RbAs (P212121): theory against experiment

Volume. Calculations give 34.96 Å³/atom with r²SCAN, 33.79 Å³/atom with r2SCAN+rVV10, 36.53 Å³/atom with GGA-PBE, 35.48 Å³/atom with HSE06 and 33.73 Å³/atom with HSEsol. In the lab it is 34.27 Å³/atom (diffraction).